Q: What does revPBE give for diamond cubic Si (space group Fd-3m)?
A: The polycrystalline longitudinal elastic wave velocity v_l is 8.673 km s⁻¹, the shear sound speed (polycrystalline) is 5.263 km s⁻¹ and the elastic-constant Debye temperature T_D is 630.9 K.
Experimentally, it has a longitudinal speed of sound of 9101 m/s, a transverse speed of sound of 5.32 km/s (298 K, quasi-isotropic) and a Debye temperature of 625 K (diamond type).

Task: estimate the SevenNet-0 (machine-learned potential) result for In2Al3GaN6 (space group No. 1).
Answer: polycrystalline longitudinal elastic wave velocity v_l 7.429 km s⁻¹, shear sound speed (polycrystalline) 4.084 km s⁻¹ and elastic-constant Debye temperature T_D 586.4 K

Q: What does GFN1-xTB (tight binding) give for zinc-blende Si0.5Sn0.5?
A: The polycrystalline longitudinal elastic wave velocity v_l is 4.626 km s⁻¹, the shear sound speed (polycrystalline) is 2.304 km s⁻¹ and the elastic-constant Debye temperature T_D is 255.1 K.

Task: estimate the PBEsol result for ordered CsBr0.5Cl0.5 (space group No. 225).
Answer: polycrystalline longitudinal elastic wave velocity v_l 2.580 km s⁻¹, shear sound speed (polycrystalline) 1.447 km s⁻¹ and elastic-constant Debye temperature T_D 145.3 K

Task: estimate the PBEsol result for ordered Ta0.75Nb0.25N (space group No. 5).
Answer: polycrystalline longitudinal elastic wave velocity v_l 7.262 km s⁻¹, shear sound speed (polycrystalline) 4.436 km s⁻¹ and elastic-constant Debye temperature T_D 662.7 K

Task: estimate the PBEsol result for HgTe (space group No. 216) (remark: doubtful).
Answer: polycrystalline longitudinal elastic wave velocity v_l 2.699 km s⁻¹, shear sound speed (polycrystalline) 1.208 km s⁻¹ and elastic-constant Debye temperature T_D 124.5 K
Experimentally, it has a longitudinal speed of sound of 2.76 km/s (298 K) and a Debye temperature of 141.5 K.

Q: What does r²SCAN give for zinc-blende GaN (space group No. 216)?
A: The polycrystalline longitudinal elastic wave velocity v_l is 7.534 km s⁻¹, the shear sound speed (polycrystalline) is 4.294 km s⁻¹ and the elastic-constant Debye temperature T_D is 631.7 K.
As measured, GaN (P63mc) has a transverse speed of sound of 4.444 km/s (single crystal, average of measured single-crystal elastic constants) and a Debye temperature of 600 K (298 K). As measured, GaN (wurtzite, P63mc) has a longitudinal speed of sound of 8 km/s.

Task: estimate the PET-OMAD-S (machine-learned potential) result for Ga4AsP3 (space group P-43m).
Answer: polycrystalline longitudinal elastic wave velocity v_l 5.381 km s⁻¹, shear sound speed (polycrystalline) 3.061 km s⁻¹ and elastic-constant Debye temperature T_D 368.8 K

Q: What does PBE give for ordered NaAl0.5In0.5Si2O6 (space group No. 5)?
A: The polycrystalline longitudinal elastic wave velocity v_l is 7.160 km s⁻¹, the shear sound speed (polycrystalline) is 4.085 km s⁻¹ and the elastic-constant Debye temperature T_D is 603.4 K.

Task: estimate the PBEsol result for ordered Hf0.75Zr0.25O2 (space group No. 1).
Answer: polycrystalline longitudinal elastic wave velocity v_l 6.232 km s⁻¹, shear sound speed (polycrystalline) 3.435 km s⁻¹ and elastic-constant Debye temperature T_D 511.4 K

Q: What does r²SCAN+D3(BJ) give for cubic perovskite CaSnO3 (space group No. 221)?
A: The polycrystalline longitudinal elastic wave velocity v_l is 7.577 km s⁻¹, the shear sound speed (polycrystalline) is 4.240 km s⁻¹ and the elastic-constant Debye temperature T_D is 599.3 K.
Experiment gives CaSnO3 (orthorhombic, Pnma) a longitudinal speed of sound of 6.97 km/s (polycrystal). Experiment gives CaSnO3 (perovskite structure, Pnma) a transverse speed of sound of 3.87 km/s (polycrystal).

Task: estimate the GFN1-xTB (tight binding) result for zinc-blende GaAs.
Answer: polycrystalline longitudinal elastic wave velocity v_l 4.297 km s⁻¹, shear sound speed (polycrystalline) 2.313 km s⁻¹ and elastic-constant Debye temperature T_D 266.1 K
In experiments on GaAs (F-43m), the longitudinal speed of sound is 5.24 km/s, the transverse speed of sound is 3.35 km/s (single crystal, 300 K, piezoelectrically active shear mode) and the Debye temperature is 345 K (cubic, 300 K).